| Formula | Symmetry | System | Theory | Remark | Result | measured |
|---|---|---|---|---|---|---|
| EuCo4P3 | P4/mmm | - | LDA+U | - | volume per atom 13 Å^3/atom | - |
| ZrTiPd2Si2 | P-4m2 | P-4m2 order with 67% unlike pairs | r2SCAN | - | density of states N(E) averaged over approximately EF ± 0.4 eV 0.754 states/eV per atom; energy relative to the P-4m2 ordering with 100% unlike pairs 430.1 meV/atom | - |
| V4AuAsO2 | P-6m2 | cell parameters taken from Ti4AuAsO2 | r2SCAN | - | density of states N(E) averaged over approximately EF ± 0.2 eV 1.124 states/eV per atom | - |
| NaAgC2 | P42/mmc | - | PBEsol | - | electron effective mass 0.27 m₀ | - |
| FePd3 | I4/mmm | - | HSE06 | doubtful: it includes the strain energy of another functional's geometry | E_f -0.3 eV/atom | FePd3 (Pm-3m): formation enthalpy -63.99 kJ/mol (high-temperature direct synthesis calorimetry) |
| ordered In0.375Ga0.625As0.875Sb0.125 | Pm | - | PET-OMat-S (machine-learned potential) | - | lowest zone-center optical phonon frequency (negative if imaginary) 25.88 1/cm | - |
| Ru3Ni2Cu | P3m1 | - | r2SCAN | - | avg. NN distance rNN 2.532 angstrom; a-axis length 2.647 angstrom; lattice parameter c 12.31 angstrom; average Ru-site bond length (12 nearest neighbors) 2.608 angstrom | - |
| CdPb4Se5 | I4/mmm | +2% biaxial strain in the (110) plane | GFN1-xTB (tight binding) | - | volume per atom 27 Å^3/atom | - |
| A15 Cr3Rh | Pm-3n | +4.5% shear deformation between [110] and [001] | HISS | - | density of states N(E) averaged over approximately EF ± 0.2 eV 0.667 states/eV per atom | - |
| ordered Hf0.5Ti0.5Zr2Si2 | P4/m | - | PBEsol | - | C33 208.9 GPa; C44 122.5 GPa; Voigt-Reuss-Hill Poisson ratio ν_VRH 0.227; speed of sound (longitudinal, polycrystalline) 6.460 km/s; polycrystalline shear wave velocity 3.841 km/s; Debye temperature from elastic wave velocities 486.4 K | - |
| Bi3SbSeTe5 | R3m | +2% (0001) biaxial strain | rev-vdW-DF2 | - | strain energy Es 5.062 meV/atom; mean in-plane stress σ∥ (positive = tensile) 1.199 GPa | - |
| Hf2Sn3Te10 | P-3m1 | +1% (0001) biaxial strain | r²SCAN+D3(BJ) | - | volume per atom 32 Å^3/atom | - |
| rhombohedral sulfur | R-3 | +0.75% (0001) biaxial strain | rev-vdW-DF2 | - | directionally averaged hole effective mass (harmonic mean) 2.142 m₀; strain energy Es 0.073 meV/atom; mean in-plane stress σ∥ (positive = tensile) 0.281 GPa | - |
| ordered Mg0.5Cd0.5Sn2O3 | Pm | - | HSE06 | - | calculated lowest direct bandgap 1.799 eV | - |
| CeIrSn3 | I4mm | cell parameters taken from CeIrGe3 | PBEsol | - | density of states N(E) averaged over approximately EF ± 0.2 eV 1.590 states/eV per atom; spin polarisation in the vicinity of the Fermi level 58.95 %; highest spin moment of any atom 0.478 Bohr magnetons | - |
| La3Fe2Ge4 | C2/m | +3.6% shear deformation between [100] and [010] | MACE-MPA-0 (machine-learned potential) | - | strain energy Es 4.084 meV/atom; stress in shear 1.662 GPa | - |
| WZ indium phosphide | - | -1.6% (10-10) biaxial strain | r2SCAN | - | volume per atom 25 Å^3/atom | unstrained InP (F-43m): volume 25.41 Å³/atom (diffraction) |
| ZrTeSe4 | C2/m | - | MS2 | - | calculated band gap 0.6 eV | - |
| Sc4Rh3Cu | P4/mmm | - | r2SCAN | - | E_f -0.9 eV/atom | - |
| Ta3Ni4 | I4/mmm | - | EAM (force field) | doubtful: it relaxed to a cell whose proportions differ from the given one's by over 8%; without LO-TO splitting | highest phonon wavenumber at q = 0 (without LO–TO splitting) 245 1/cm | - |
| Sr3GeO | Pnma | +1.2% uniaxial strain along [010] | r2SCAN | - | a-axis length 7.153 angstrom; cell parameter along the b axis 10.25 angstrom; lattice parameter c 7.119 angstrom; mass density 4.475 g/cm³; avg. NN distance rNN 2.696 angstrom; minimum first-shell coordination distance d_min of Sr 2.563 angstrom | Sr3GeO (Pnma): a = 7.15, b = 10.1, c = 7.13 Å (X-ray diffraction, on the paper's own axes) |
| SrAgAs | P-6m2 | - | PET-MAD-S 1.6 (machine-learned potential) | - | bulk elastic modulus 52 GPa | - |
| Cr3GaHfSe8 | R3m | up-up-down spin configuration | r2SCAN | - | net magnetization 0.2 μ_B/atom | - |
| ordered In0.5Al1.5S0.5Te2.5 | Cm | pressurized to 4.5 GPa | rVV10 | - | directionally averaged hole effective mass (harmonic mean) 0.600 m₀ | - |